{"formula": "Sn₂GePb₅", "sg": "Pmm2", "xc": "DFT-PBE", "B0 [GPa]": 29}
{"formula": "NaCl-type gallium phosphide", "experimental value": "GaP (F-43m): bulk modulus = 89.3 GPa", "xc": "GFN1-xTB (tight binding)", "B0 [GPa]": 80}
{"formula": "ZrSSe", "sg": "P3m1", "xc": "PET-OMAD-S+D3(BJ) (machine-learned potential)", "B0 [GPa]": 47}
{"formula": "Hg2Zn2S3Se", "sg": "P3m1", "xc": "DFT-PBEsol", "B0 [GPa]": 64}
{"formula": "C₅Si₇", "sg": "Cm", "xc": "PET-OMat-S (machine-learned potential)", "B0 [GPa]": 107}
{"formula": "Cd₅HgS₂Se₄", "sg": "P3m1", "xc": "Stillinger-Weber (force field)", "B0 [GPa]": 56}
{"formula": "Cd₃Hg₂Te₅", "sg": "R3m", "xc": "MACE-MPA-0 (machine-learned potential)", "B0 [GPa]": 35}
{"formula": "Nb₃VC₂N₂", "sg": "Cm", "xc": "PET-OMat-S (machine-learned potential)", "B0 [GPa]": 295}
{"formula": "NaP2BiSe6", "sg": "P21", "xc": "PET-OMat-S (machine-learned potential)", "B0 [GPa]": 17}
{"formula": "ScY2N3", "sg": "P-3m1", "case": "on the lattice of GdY2N3", "xc": "DFT-PBEsol", "B0 [GPa]": 121}
{"formula": "PbSi5Ge6", "sg": "Pmm2", "xc": "PET-OMAD-S (machine-learned potential)", "B0 [GPa]": 68}
{"formula": "Ti₃GaN₄", "sg": "Pm-3m", "xc": "DFT-PBE", "B0 [GPa]": 246}
{"formula": "MgBeSe₂", "sg": "P6₃mc", "xc": "PBEsol+D3(BJ)", "remark": "doubtful", "B0 [GPa]": 68}
{"formula": "Pd₂CoNi", "sg": "P3m1", "xc": "MACE-MPA-0 (machine-learned potential)", "B0 [GPa]": 165}
{"formula": "CdZn₃O₄", "sg": "Amm2", "xc": "DFT-PBE", "B0 [GPa]": 109}
{"formula": "Ti₂SiGe", "sg": "Pmmm", "xc": "PET-MAD-S 1.6 (machine-learned potential)", "B0 [GPa]": 125}
{"formula": "HfGe₂SiO₈", "sg": "Cmm2", "xc": "PET-MAD-S 1.6 (machine-learned potential)", "B0 [GPa]": 246}
{"formula": "NbP (niobium phosphide)", "sg": "I4₁md", "experimental value": "bulk modulus = 207 GPa (synchrotron XRD in a diamond anvil cell)", "xc": "DFT-PBEsol", "B0 [GPa]": 202}
{"formula": "KYS₂", "sg": "R-3m", "case": "in the KBiS₂ lattice", "xc": "DFT-PBE", "B0 [GPa]": 33}
{"formula": "h-boron nitride", "case": "starting from the P63/mmc structure", "experimental value": "bulk modulus = 36.7 GPa (h-BN)", "xc": "GFN1-xTB (tight binding)", "B0 [GPa]": 127}
{"formula": "Sr₂SnPbO₆", "sg": "P4mm", "xc": "SevenNet-0 (machine-learned potential)", "B0 [GPa]": 105}
{"formula": "Zr₅C₂N₃", "sg": "R-3m", "xc": "PET-MAD-S 1.6 (machine-learned potential)", "B0 [GPa]": 216}
{"formula": "vulcanite copper monotelluride", "xc": "r2SCAN+D3(BJ)", "B0 [GPa]": 33}
{"formula": "Al₄P₃N", "sg": "P-43m", "xc": "DFT (LDA)", "B0 [GPa]": 106}
{"formula": "CuZn₂O₃", "sg": "P3m1", "xc": "MACE-MPA-0 (machine-learned potential)", "B0 [GPa]": 123}
{"formula": "Sn₂GeSi₅", "sg": "Cmm2", "xc": "PET-OMAD-S (machine-learned potential)", "B0 [GPa]": 69}
{"formula": "Sn₃N₄ (tin nitride)", "sg": "P31c", "experimental value": "Sn3N4 (γ, spinel, Fd-3m): bulk modulus = 149 GPa (equation of state)", "xc": "SevenNet-l3i5 (machine-learned potential)", "B0 [GPa]": 107}
{"formula": "ZnSnCTe", "sg": "I2₁2₁2₁", "xc": "PET-OMat-S (machine-learned potential)", "B0 [GPa]": 64}
{"formula": "Fe₃Co₇", "sg": "Amm2", "xc": "EAM (force field)", "B0 [GPa]": 170}
{"formula": "Lu2CuGa8", "sg": "P4/mmm", "xc": "DFT-PBE", "B0 [GPa]": 70}
{"formula": "W₂MoCrN₄", "sg": "P-3m1", "xc": "DFT-PBEsol", "remark": "doubtful", "B0 [GPa]": 386}
{"formula": "InS (indium monosulfide)", "sg": "C2/m", "xc": "PBE+D3(BJ)", "B0 [GPa]": 37}